First-principles data

Compound; Symmetry; Case; experiment; Theory; Result
CaMgTl2BrCl5; P1; at 3 GPa; -; DFT-PBEsol; theoretical lowest direct bandgap 3.463 eV
AgAlS2; P3m1; +3.38% shear deformation between [0001] and [11-20]; unstrained AgAlS2 (chalcopyrite, I-42d): band gap = 3.13 eV; DSH; theoretical lowest direct bandgap 3.058 eV
GaAlB2N4; Amm2; biaxially strained by -2.25% in the (001) plane, cell otherwise fixed; -; DD-r2SCANH; theoretical lowest direct bandgap 5.308 eV
RbTlInNbTe4; I222; -; -; DFT-HSE06; theoretical lowest direct bandgap 1.689 eV
LiSrSb; P4/nmm; -; -; DD-r2SCANH; theoretical lowest direct bandgap 1.448 eV
BaLaS2F; P4/nmm; -; -; DFT-r2SCAN; theoretical lowest direct bandgap 0.865 eV
RbKO2; C2/c; +1.5% uniaxial strain parallel to [001]; -; DFT-PBEsol; theoretical lowest direct bandgap 2.332 eV
h-BN; -; +1.2% shear deformation between [11-20] and [0001]; BN (hexagonal layered, P63/mmc): smallest direct gap = 6.36 eV (film, 300 K, photocurrent excitation spectroscopy); GW (G0W0 from r2SCAN); theoretical lowest direct bandgap 6.552 eV
CaBiAsO6; P312; +1% biaxial strain in the (11-20) plane; -; DFT-HSE06; theoretical lowest direct bandgap 3.368 eV
MgCdSSe; R3m; -; -; DFT-r2SCAN; theoretical lowest direct bandgap 1.880 eV
LiGaGe-type LiZnSb; -; -; -; r2SCAN0; theoretical lowest direct bandgap 1.892 eV
SnPb2SiO8; C2/m; -; -; M05-2X; theoretical lowest direct bandgap 4.921 eV
Cd3HgZn2Te6; P3m1; -; -; DFT-PBEsol; theoretical lowest direct bandgap 0.249 eV
GaAl3As2PSb; Pm; -0.5% biaxial strain in the (001) plane; -; DFT-HSE06; "theoretical lowest direct bandgap 0.941 eV; elastic strain energy 0.598 meV atom⁻¹; average in-plane stress (tensile positive) -0.809 GPa"
Ca4SiGe; R-3m; -; -; DFT-HSE06; theoretical lowest direct bandgap 1.047 eV
MgCd4Hg3S8; P3m1; -; -; HISS; theoretical lowest direct bandgap 1.731 eV
ZnTe; P6422; +2.4% biaxial strain parallel to (11-20); unstrained ZnTe (F-43m): band gap = 2.26 eV (298 K); DFT-HSE06; "theoretical lowest direct bandgap 1.249 eV; elastic strain energy 9.267 meV atom⁻¹; average in-plane stress (tensile positive) 2.313 GPa"
AlBNP; Pmc21; +2% biaxial strain parallel to (001); -; DFT-r2SCAN; theoretical lowest direct bandgap 1.125 eV
VFeSb; F-43m; -1.6% biaxial strain parallel to (001); -; DFT-PBEsol; theoretical lowest direct bandgap 0.949 eV
Ca3PBr3; Pm-3m; -1% uniaxial strain along [001]; -; TASK; theoretical lowest direct bandgap 2.800 eV
GaB2P3; P3m1; -; -; r2SCAN+D3(BJ); theoretical lowest direct bandgap 1.535 eV
3R-MoSe2; R3m; +1.5% uniaxial strain along [11-20], other dimensions held; unstrained MoSe2 (2H, P63/mmc): smallest direct gap = 1.69 eV (single crystal, 77 K, A exciton series limit, E perpendicular to c, exciton absorption series); r2SCAN+rVV10; theoretical lowest direct bandgap 1.487 eV
LaY3Pd4O10; Pm; +2.4% biaxial strain parallel to (001); -; DFT-HSE06; theoretical lowest direct bandgap 2.766 eV
Be2MgHgSe4; I-4; -; -; GLLB-SC; theoretical lowest direct bandgap 2.753 eV